{"compound": "SrPbHf₂O₆", "space_group": "No. 123", "method": "HSE06@PBE", "calculated band gap [eV]": 4.6}
{"compound": "GeSc₂Se₂Te₂", "space_group": "No. 44", "method": "PBEsol", "calculated band gap [eV]": 0.2}
{"compound": "Ta₃Nb₅C₈", "space_group": "No. 156", "method": "r²SCAN", "calculated band gap [eV]": 0.0}
{"compound": "In₂Fe₂CSe", "space_group": "No. 99", "system": "+1.6% biaxial strain in the (001) plane", "method": "LDA", "calculated band gap [eV]": 0.0}
{"compound": "MgZnSe₂", "space_group": "No. 8", "system": "+1.6% biaxial strain in the (100) plane, other dimensions held", "method": "PBEsol", "calculated band gap [eV]": 1.7}
{"compound": "antifluorite Mg₂Sn", "space_group": "No. 225", "system": "at 2 GPa", "experiment": "Mg2Sn (antifluorite, Fm-3m) at ambient pressure: band gap = 0.21 eV (298 K)", "method": "GW (G₀W₀@PBE)", "calculated band gap [eV]": 0.3}
{"compound": "CaMg₂PBi", "space_group": "No. 156", "system": "+1.2% biaxial strain in the (11-20) plane", "method": "PBE0@PBE", "calculated band gap [eV]": 1.8}
{"compound": "half-Heusler TaFeSb", "system": "+1% biaxial strain in the (001) plane, other dimensions held", "experiment": "unstrained TaFeSb (F-43m): band gap = 0.53 eV (room-temperature FTIR reflectance)", "method": "WC", "calculated band gap [eV]": 0.8}
{"compound": "BiNiO₃", "space_group": "No. 161", "system": "no spin", "experiment": "BiNiO3 (triclinic distorted perovskite, P-1): band gap = 1.1 eV (powder, soft X-ray emission and absorption)", "method": "r²SCAN", "calculated band gap [eV]": 0.0}
{"compound": "VCoNiSi₆", "space_group": "No. 107", "system": "+3% biaxial strain in the (001) plane", "method": "PBEsol", "calculated band gap [eV]": 0.0}
{"compound": "CoFe₂O₄", "space_group": "No. 227", "system": "-2% biaxial strain in the (001) plane", "method": "PBEsol", "calculated band gap [eV]": 0.0}
{"compound": "ZrNi₃", "space_group": "No. 221", "method": "PBEsol", "calculated band gap [eV]": 0.0}
{"compound": "Cd2SSe", "space_group": "P3m1", "method": "revPBE+D3(BJ)", "calculated band gap [eV]": 0.9}
{"compound": "MoReS₂Te₂", "space_group": "No. 44", "system": "-1.2% biaxial strain in the (001) plane", "method": "r2SCAN+rVV10", "calculated band gap [eV]": 0.0}
{"compound": "paraelectric LiNbO₃", "experiment": "LiNbO3 (R3c): optical gap = 3.78 eV", "method": "HSE06@PBE", "calculated band gap [eV]": 4.5}
{"compound": "Hf₃CN₂", "space_group": "No. 164", "system": "-1.6% biaxial strain in the (0001) plane", "method": "PBE", "calculated band gap [eV]": 0.0}